| compound | space group | case | expt. | functional | remark | result |
|---|---|---|---|---|---|---|
| tantalum vanadium carbide TaVC | P3m1, trigonal | (112̄0)-oriented surface, film thickness 6.1 Å | - | PBE | - | E_vac − E_F 3.6 eV |
| D019 Ti₃Ga | - | - | a = 5.741 Å (D0_19 (Ni3Sn type)) | PBEsol | - | volumetric mass density 5.619 g/cm3; average nearest-neighbor distance ⟨d_NN⟩ 2.767 angstrom; lattice parameter a 5.630 angstrom; lattice constant c 4.594 angstrom; average distance from Ga to its 12 nearest neighbors 2.805 angstrom |
| Pd-Au compound PdAu | Pm3̄m, cubic | (110)-oriented surface, film thickness 13.7 Å | - | PBE | - | density of states within about 0.2 eV of the Fermi energy 0.746 states/eV per atom |
| strontium cerate | P3m1, trigonal | (112̄0)-oriented surface, film thickness 5.7 Å | - | HSE06 | - | calculated E_g^dir 3.699 eV |
| NbMo₂CN₂ | P3m1, trigonal | - | - | r2SCAN | - | density of states within about 0.4 eV of the Fermi energy 0.285 states/eV per atom |
| Bi₃SbTe₆ | Cm, monoclinic | sheet, layer number N = 1 | - | PBEsol+D3 | - | valence band maximum below the vacuum level 5.1 eV |
| tin platinum selenide SnPtSe₄ | P3̄m1, trigonal | Sn-site Ga, site fraction 1/4 | - | MACE-MPA-0 (machine-learned potential) | doubtful: it includes the strain energy of another functional's geometry | substitution energy 0.1 eV |
| Al5In3O12 | P1 | - | - | PBEsol | - | electron band mass 0.28 m0 |
| Al₄P₂AsSb | Cm, monoclinic | (010)-oriented surface, film thickness 8.1 Å | - | PBE | - | calculated band gap 1.1 eV |
| scandium titanium oxide Sc₂Ti₂O₇ | C2/m, monoclinic | Sc-site Mg, 16.7% Mg-doped | - | r2SCAN | - | calculated max. energy gap near E_F 3.935 eV; calculated gap between the highest occupied and lowest unoccupied levels 0.000 eV |
| C49-titanium disilicide | - | (001)-oriented surface, film thickness 5.4 Å | - | LDA | - | density of states within about 0.2 eV of the Fermi energy 0.513 states/eV per atom |
| Sn₂Ge₃Si₃ | P1, triclinic | Sn-site Bi (next to 3 Si and 1 Sn), site fraction 1/8 | - | MACE-MPA-0 (machine-learned potential) | - | substitution energy 0.6 eV |
| rhombohedral CrCl3 | R-3 | - | saturation moment per atom = 0.72 μB (in a saturating field, magnetometry) | PBE+D2 | - | magnetic moment 0.8 Bohr magnetons per atom |
| cubic strontium fluoride | Fm3̄m, cubic | - | formation enthalpy = -1217 kJ/mol (298.15 K) | r2SCAN | doubtful: it includes the strain energy of another functional's geometry | E_form -4.3 eV per atom |
| V3Ga | Cmmm | (010) surface, 8.3 Å film | - | RPBE+SOC | - | E_vac − E_F 4.4 eV |
| In3AlO6 | R3 | Pb substituting for In (site 2 of 3), 1 in 12 | - | PBE | - | calculated max. energy gap near E_F 0.848 eV; calculated gap between the highest occupied and lowest unoccupied levels 0.000 eV |
| beryllium | Cmcm, orthorhombic | - | Be (α, P63/mmc): density = 1.85 g/cm³ | PBE | - | lattice parameter a 2.259 angstrom; cell parameter along the b axis 3.925 angstrom; lattice constant c 3.571 angstrom; volumetric mass density 1.891 g/cm3; average nearest-neighbor distance ⟨d_NN⟩ 2.211 angstrom; average distance from Be to its 12 nearest neighbors 2.237 angstrom |
| AlBN₂ | R3m, rhombohedral | - | - | HSE06@PBE | - | calculated E_g^dir 5.384 eV |
| β-PbO | Pbcm | sheet, 3 layers | - | r2SCAN | - | electron affinity (EA) 2.3 eV |
| rocksalt lanthanum monotelluride | Fm3̄m, cubic | Te-site I, site fraction 1/16 | - | r2SCAN | - | substitution energy 1.2 eV |
| Au-Cu-Fe-Bi compound AuCuFe₂Bi₂ | P4̄m2, tetragonal | (001)-oriented surface, film thickness 15.2 Å | - | PBE | - | E_vac − E_F 3.9 eV |
| Ni-In compound NiIn₄ | Ccce, orthorhombic | (110)-oriented surface, film thickness 5.6 Å | - | PBE | - | specific surface energy 0.4 J m-2 |
| magnesium zinc sulfide MgZn₂S₃ | Cm, monoclinic | - | - | optB88-vdW | - | cell volume per atom 21 A^3/atom |
| SnGe3C4 | - | sheet | - | PBE | doubtful: the cell and its end members may not have kept one structure | ΔE_mix vs. isostructural 2D GeC and 2D SnC 42.09 meV/atom |
| Si₃CGe₂ | Imm2, orthorhombic | (100)-oriented surface, film thickness 7.2 Å | - | PBEsol | doubtful | density of states within about 0.2 eV of the Fermi energy 0.148 states/eV per atom |
| Al2O3 | R-3 | (11-20) surface, 4.8 Å film | bulk Al2O3 (R-3c): band gap = 8.8 eV | r2SCAN+D4 | - | calculated E_g^dir 4.260 eV |
| cobalt palladium germanide CoPdGe₂ | P2₁, monoclinic | (001)-oriented surface, film thickness 9.7 Å | - | PBEsol | - | specific surface energy 0.9 J m-2 |
| BaCd2CTe | P3m1 | I substituting for Te, 1 in 6 | - | PBE | - | lattice parameter a 4.387 angstrom; lattice constant c 8.138 angstrom; mean dopant-site bond length (CN = 7) 3.467 angstrom; volume change per atom 1.891 % |
| ferroelectric LiTaO3 | R3c | - | C44 = 96 GPa, Poisson's ratio = 0.207 (trigonal, 298 K, Hill average of single-crystal elastic constants), longitudinal speed of sound = 6.19 km/s (acoustic velocity for backward Brillouin scattering), transverse speed of sound = 3.514 km/s (trigonal, 298 K, Hill average of measured adiabatic single-crystal elastic constants), Debye temperature = 504 K (from elastic constants, tantalum-rich crystal) | MACE-MPA-0 (machine-learned potential) | - | elastic tensor component C44 86.71 GPa; VRH Poisson's ratio 0.214; polycrystalline longitudinal sound velocity 5.635 km s⁻¹; transverse elastic wave velocity in the polycrystal 3.400 km s⁻¹; θ_D from elastic constants 505.4 K |
| MgPbSSe | R3m, rhombohedral | (112̄0)-oriented surface, film thickness 6.1 Å | - | PBE | - | electron affinity (EA) 3.8 eV |
| lithium iron cobalt phosphide Li₂FeCoP₂ | P4̄m2, tetragonal | Li-site Cu, site fraction 1/8 | - | PBE | - | lattice parameter a 3.663 angstrom; lattice constant c 5.762 angstrom; mean dopant-site bond length (CN = 9) 2.693 angstrom; volume change per atom -1.830 % |
| Fe-Co compound FeCo | - | (110) film, thickness ≈ 8 Å, Mo substituted for the outermost Co | - | PBEsol | - | average nearest-neighbor distance ⟨d_NN⟩ 2.429 angstrom; geometric thickness (center to center of the outermost atoms) 6.305 angstrom; shortest interatomic distance between a substituted site and the remainder of the film 2.433 angstrom |